Computed values

According to mBJ, wurtzite MgTe in P63mc has a calculated widest gap near the Fermi level of 3.567 eV and a calculated gap between filled and empty levels of 3.567 eV. In experiments on it, the band gap is 3.49 eV (β, wurtzite, direct).

At the DFT-PBEsol level, the (001) surface of Ti4VCN4 in Immm (22.3 Å film) shows a calculated band gap of 0.00 eV.

At the DFT-PBEsol level, perovskite GdScO$_{3}$(001) surface (film 8.2 angstroms in thickness) shows a net moment of 1.40 μB per atom.

According to PET-OMat-S (machine-learned potential), TiNb$_{2}$N$_{3}$(010) surface in Cmcm (film 15.3 angstroms in thickness) has a surface energy of 1.77 J/m².

According to DFT-PBE, a neutral Li vacancy in a sheet of LiOH (24-atom cell) has a net spin moment of the cell of 1 μB.

At the DFT (LDA) level, a 2D sheet of PdPtSTe in R3m (2-layer) shows a density of states within about 0.2 eV of the Fermi level of 0.547 states/eV per atom.

According to PBEsol+D3, the (001) surface of GeSiO4 in P21/c (7.0 Å film) (remark: doubtful: it includes the strain energy of another functional's geometry) has a surface energy of 2.21 J/m².

At the DFT (r2SCAN) level, the Sr$_{Y}$ defect (site 3 of 3) in Y$_{3}$Sc$_{4}$N$_{7}$ in R3m (1-in-9 replacement) shows a lattice constant a of 3.314 Å, a lattice constant c of 56.94 Å, a mean distance from the doped site to its 6 nearest neighbours of 2.527 Å and a change in volume per atom of 1.022 %.

At the DFT-PBE level, HfTa$_{2}$C$_{3}$ in Immm shows a density of states within about 0.4 eV of the Fermi level of 0.280 states/eV per atom, a Drude plasma energy (mean over directions) of 6.573 eV, a resistivity times mean free path, ρλ (mean over directions) of 9.623 10⁻¹⁶ Ω m² and an energy of mixing from TaC and HfC in the Fm-3m structure of -29.87 meV/atom.

At the DFT-PBE level, a neutral As-on-Al antisite (site 1 of 8) in Al8P3As5 in Cm (32-atom cell) shows a calculated gap between filled and empty levels of 0.072 eV.

According to DFT (r2SCAN), the (11-20) surface of GeSnSSe in R3m (4.0 Å film) has a surface energy of 0.17 J/m².

At the PBE+D3(BJ)+U level, a 2D sheet of ZnSn$_{3}$O$_{4}$ in I4mm (2-layer) (remark: doubtful) shows an electron affinity of 3.61 eV.

At the DFT (r2SCAN) level, the Ni$_{Ir}$ defect (site 1 of 2) in ZrMoIr$_{2}$Si$_{2}$ in Pmn2$_{1}$ (1-in-8 replacement) shows a lattice constant a of 3.780 Å, a lattice constant b of 6.455 Å, a lattice constant c of 7.317 Å, a mean distance from the doped site to its 4 nearest neighbours of 2.409 Å and a change in volume per atom of -1.040 %.

At the DFT (r2SCAN) level, SrEuSiGe$_{3}$ in Imm2 shows a density of states within about 0.4 eV of the Fermi level of 0.987 states/eV per atom, a spin polarisation near the Fermi level of 72.54 % and a largest spin moment on one atom of 6.463 μB.

According to DFT-PBEsol, the (100) surface of Ag2AlGaAs2I2 in C2 (9.2 Å film) has an electron affinity of 4.28 eV.

At the RPBE level, the (100) surface of CdZn2S3 in I-4m2 (7.9 Å film) shows a calculated smallest direct gap of 2.088 eV.

According to MACE-MPA-0 (machine-learned potential), NiAg$_{2}$Al$_{5}$ in Pmm2 (remark: without LO-TO splitting) has a top optical phonon of 304 cm⁻¹.

At the HSE06@PBE level, a 2D sheet of SnPtS$_{4}$ shows a calculated band gap of 2.09 eV.

At the PBE0@PBE level, the neutral O$_{i}$ defect in LiBC in P6$_{3}$/mmc (54-atom supercell) shows a calculated widest gap near the Fermi level of 2.175 eV and a calculated gap between filled and empty levels of 2.175 eV.

At the DFT-PBEsol level, CoNiGeSi(010) surface in Pmc2$_{1}$ (film 11.6 angstroms in thickness) shows a work function of 4.38 eV.

According to DFT-PBEsol, the In$_{Si}$ defect (site 1 of 5) in ordered Ge$_{0.5}$Si$_{2.5}$N$_{4}$ in Pm (1-in-10 replacement) has a lattice constant a of 7.908 Å, a lattice constant b of 2.996 Å, a lattice constant c of 7.852 Å, a mean distance from the doped site to its 4 nearest neighbours of 2.008 Å and a change in volume per atom of 4.766 %.

According to rev-vdW-DF2, the (101) surface of PtS in P42/mmc (18.1 Å film) has an ionization potential of 5.64 eV.

At the DFT-PBEsol level, the neutral Li$_{i}$ defect in Ga$_{4}$C in R$\bar{3}$m (30-atom supercell) shows a density of states within about 0.4 eV of the Fermi level of 0.240 states/eV per atom.

At the DFT-PBEsol level, Ba2ZrSnO6 in P4/mmm shows a calculated widest gap near the Fermi level of 3.333 eV and a calculated gap between filled and empty levels of 3.333 eV. Experimentally, BaZr0.5Sn0.5O3 (alloy, Pm-3m) has a band gap of 4.2 eV (UV-vis diffuse reflectance at room temperature).